Compound; Space group; Case; measured; Functional; Remark; Result
NiAs-type MoN; -; uniaxially strained by +1% along [1-100]; unstrained MoN (P63mc): volume 10.01 Å³/atom (diffraction); PET-OMAD-S (machine-learned potential); -; volume 9.8 Å³/atom
PbSnCS; R3m; in the unit cell of PbSnCSe; -; rev-vdW-DF2; -; "mean distance to the nearest neighbour 2.415 Å; mean distance from the S site to its 3 nearest neighbours 2.677 Å"
B2 MgSc; -; -; a = 3.597 Å (CsCl type, 298 K); PBEsol; -; "density 2.543 g/cm³; mean distance to the nearest neighbour 3.086 Å; lattice constant a 3.563 Å; mean distance from the Sc site to its 8 nearest neighbours 3.086 Å"
Sc2Br3I3; P-6; -; -; PW91; -; theoretical smallest direct gap 1.346 eV
NaLiClBr; R3m; at 0.5 GPa; -; MACE-MPA-0 (machine-learned potential); -; volume 21.7 Å³/atom
InAlPAs; Pmm2; (001) biaxial strain, ε = -3%; -; PBEsol; without LO-TO splitting; highest zone-center phonon 416 cm-1
InBP2; R3m; -; -; PBEsol; -; elastic Debye temperature 399.0 K
SrMnIn2; I4/mmm; -; -; LDA; not the ground state; magnetic moment 0.86 μB/atom
Hf3P2S3; P-62m; uniaxially strained by +3.6% along [11-20]; -; PBEsol; -; "density of states within about 0.2 eV of the Fermi level 0.142 states/eV per atom; uniaxial stress, positive in tension 6.682 GPa"
CdTe; -; uniaxially strained by +1% along [111], zero transverse strain; -; PBE+D3(BJ); -; "energy relative to the unstrained cell 0.705 meV/atom; uniaxial stress, positive in tension 0.638 GPa"
LaLuAl2O6; I-42m; -; -; PBE; doubtful: it includes the strain energy of another functional's geometry; formation energy -3.20 eV/atom
ordered Ge0.25Sn0.75O; -; nanosheet; -; PBEsol; -; electron affinity 2.78 eV
Li2ZnNbO4; P-6m2; -; -; PBE; -; density of states within about 0.2 eV of the Fermi level 0.056 states/eV per atom
Zr2CN; P4/mmm; -; -; PBEsol; -; lowest optical phonon at the zone centre (negative if imaginary) 215.4 cm⁻¹
LiPdIn2; Fm-3m; -; -; PBEsol; without LO-TO splitting; highest zone-center phonon 322 cm-1
Cs2PdF6; Fm-3m; -; volume 20.25 Å³/atom (diffraction); WC; -; volume 18.8 Å³/atom
Ga2ScAlO6; P4/mmm; -; -; LAK; -; density of states within about 0.2 eV of the Fermi level 0.505 states/eV per atom
β-CsCrCl3; -; -; CsCrCl3 (P63mc): volume 28.38 Å³/atom (diffraction); MACE-MPA-0 (machine-learned potential); not the ground state; volume 30.1 Å³/atom
ordered Hf0.25Zr0.75Se2; P-43m; -; -; HSE06@PBE; -; theoretical band gap 1.53 eV
Ca2AlTaO6; P4/mmm; -; -; PBEsol; -; electron effective mass 0.39 m_e
GeSi2N4; Cc; -2.25% (001) biaxial strain, out-of-plane dimension fixed; -; PBEsol; doubtful; electron effective mass 0.71 m_e
ZrTa5C6; P-3m1; -; -; PBEsol; -; volume 11.2 Å³/atom
Ta2ZrMoC2; P3m1; -; -; PET-OMAD-S (machine-learned potential); -; "elastic constant C44 47.61 GPa; Poisson's ratio (Hill average) 0.334; longitudinal speed of sound in a polycrystal 5.212 km/s; transverse speed of sound in a polycrystal 2.603 km/s; elastic Debye temperature 362.0 K"
NiAs-type PtSn; P63/mmc; -; -; PBE; -; "density of states within about 0.2 eV of the Fermi level 0.391 states/eV per atom; mean Fermi velocity 9.454 10⁵ m/s"
WMnP2Br2; P-6m2; -; -; PBEsol; -; "density of states within about 0.2 eV of the Fermi level 0.385 states/eV per atom; spin polarisation near the Fermi level -40.25 %; largest spin moment on one atom 4.227 μB"
B2 CoAl; Pm-3m; -; Young's modulus 300 GPa; PBEsol; -; "density of states within about 0.2 eV of the Fermi level 0.406 states/eV per atom; shear modulus (Hill average) 118.9 GPa; Young's modulus (Hill average) 296.4 GPa; elastic constant C11 303.9 GPa; elastic constant C12 139.7 GPa; elastic constant C44 152.4 GPa"
ordered Ge0.5Si0.5O2; I-4; (110) biaxial strain, ε = +1.2%; -; PBE0@PBE; -; theoretical band gap 7.51 eV
BaSrHfZrO6; P2/m; -; -; SCAN; -; electron effective mass 0.53 m_e
InTe; -; nanosheet, under an in-plane biaxial strain of +0.5%; -; GLLB-SC; -; hole mass (harmonic mean over directions) 2.549 m_e
ZrSi2N4; Pm; uniaxially strained by -3.6% along [010]; -; PBE; -; "energy relative to the unstrained cell 17.00 meV/atom; uniaxial stress, positive in tension -12.55 GPa"
Ti2SiGeO8; Immm; +1.5% (001) biaxial strain, out-of-plane dimension fixed; -; r2SCAN; -; electron effective mass 0.71 m_e
TiPtSe2Te2; P3m1; (0001) biaxial strain, ε = -0.75%; -; PBE+D3(BJ); doubtful: the average over energy may be far from the value at the Fermi level itself, and can even change the other way; density of states within about 0.4 eV of the Fermi level 0.411 states/eV per atom